Computed values

Crystal  Symmetry  System  experimental value  Theory  Remark  Volume [Å³/atom]
InF₃ (indium fluoride)  R-3c  -3% (0001) biaxial strain  unstrained InF3 (R-3c): volume 15.19 Å³/atom (diffraction)  DFT (PBEsol)  doubtful: the pseudopotential, basis or grid may have caused an error  14.3